DFT-PBEsol gives SrCa3Al6O13 (R3m) a cell volume per atom of 15.1 Å^3/atom.
DFT (LDA) gives PdGa2Al2Ge (R3m, No. 160) a density of states within about 0.2 eV of the Fermi energy of 0.305 states/eV per atom.
DFT (r2SCAN) gives a neutral Sb vacancy defect (VSb) in GeSb2Te4 (R-3m, No. 166) (28-atom cell) a density of states within about 0.4 eV of the Fermi energy of 0.477 states/eV per atom.
HSE06@PBE gives B1 CaO(001) (4.8 Å film) a calculated band gap of 4.01 eV. In experiments on bulk CaO (Fm-3m), the band gap is 7.0 eV.
WC predicts that a neutral Mg vacancy defect (VMg) (next to 1 Se and 3 Te) in Mg3SSeTe (P3m1, No. 156) (54-atom cell) (remark: doubtful) has a total spin magnetic moment of the cell of 0.500 Bohr magnetons and a largest local spin magnetic moment μ_spin of 0.121 Bohr magnetons.
PBE+D3(BJ) predicts that AlCu (C2/m) (remark: doubtful) has a density of states within about 0.4 eV of the Fermi energy of 0.331 states/eV per atom.
PET-MAD-S 1.6 (machine-learned potential) gives PbCdF4 (R-3m, No. 166) an isotropic shear modulus μ (Hill approximation) of 23.07 GPa, a VRH Young's modulus of 63.66 GPa, an elastic stiffness c11 of 108.2 GPa, an elastic stiffness c12 of 75.67 GPa, an elastic stiffness c13 of 74.38 GPa and an elastic stiffness c33 of 130.2 GPa.
DFT-PBE predicts that InGaCuO4 (R3m, No. 160) has a net magnetization of 0.14 Bohr magnetons per atom.
HSEsol predicts that BiSb3Se3Te3 (Cm, No. 8) (remark: doubtful: the step to a band edge, which was taken from another method's bands, may not hold here) has a calculated band gap of 0.16 eV.
PET-MAD-S 1.6 (machine-learned potential) predicts that Ga4B2Sb3P3 (P1, No. 1) has a bulk modulus B_0 of 78 GPa.
DFT (r2SCAN) predicts that Se substituting for Te (site 1 of 2) in CsTe2O6 (R-3m) (1 in 8) has a unit-cell edge length a of 7.339 angstrom, a length of lattice vector c of 17.88 angstrom, an average distance from the dopant site to its 6 nearest neighbors of 2.021 angstrom and a ΔV/V (per-atom volumes) of -2.483 %.
MACE-MPA-0+D3(BJ) (machine-learned potential) predicts that neutral Ga on the Se site (GaSe) (site 2 of 4) in In3GaSe4 (P3m1, No. 156) (32-atom cell, from the pure elements) has a defect formation energy of 2.48 eV.
PBE+D3 predicts that matlockite-type BaHCl(100) (6.6 Å film) has an electron affinity (EA) of 1.35 eV.
SCAN gives GeSiO4(110) (C2221, No. 20) (15.0 Å film) an electron affinity (EA) of 3.69 eV.
PET-OMat-S (machine-learned potential) gives Pb4SnSe4Te (R3m, No. 160) a bulk modulus B_0 of 39 GPa.
DFT (r2SCAN) predicts that a (11-20) film of AgAl3 (about 10 Å thick, with Hg for the outermost Ag) has a workfunction of 4.27 eV.
DFT-PBE gives the (101) surface of Co2B (I4/mcm) (4.8 Å film) a calculated band gap of 0.00 eV. In experiments on bulk Co2B (I4/mcm), the band gap is 0 eV (a metal, no gap).
revPBE gives GaAlBAs3(11-20) (P3m1, No. 156) (5.8 Å film) (remark: doubtful: it includes the strain energy of another functional's geometry) a γ_surf of 0.34 J/m².
DFT (r2SCAN) gives InAlO3 (R3c) (remark: doubtful: it includes the strain energy of another functional's geometry) a formation energy from the elements of -2.56 eV/atom.
PET-OMat-S+D3(BJ) (machine-learned potential) predicts that a substitutional Al impurity at the Sn site (AlSn) in Cu2ZnSnS4 (I-4, No. 82) (1 in 4) has a ΔE_sub of -1.65 eV.
PBE+D3(BJ) gives ZrTe2O8 (P-3m1, No. 164) (remark: doubtful) a reciprocal of the direction-averaged inverse hole effective mass of 3.673 mₑ.
DFT-PBE gives a substitutional Si impurity at the Ga site (SiGa) in Ti2GaAs3 (P-6m2, No. 187) (1 in 4) a density of states within about 0.4 eV of the Fermi energy of 0.490 states/eV per atom.
DFT-PBE predicts that the (11-20) surface of AlGaN2 (P3m1) (9.4 Å film) has a calculated min. direct gap of 2.409 eV.
DFT-PBE predicts that a substitutional P impurity at the O site (PO) (site 2 of 2) in SnO2 (Cmmm, No. 65) (under -2.4% of biaxial strain in the (110) plane, 6.25% P) has a calculated HOMO-LUMO gap of 0.137 eV.